Computed values

Crystal	Theory	Elastic stiffness c33 [GPa]	Elastic stiffness c44 [GPa]	Elastic stiffness c66 [GPa]	experimental value
hcp hafnium metal	AM05	208	53.4	58.3	C33 196.9 GPa (single crystal, 298 K), C44 55.7 GPa (single crystal, 300 K), C66 57.2 GPa (hcp, single crystal, 73 K, contains 4.1 mass% Zr)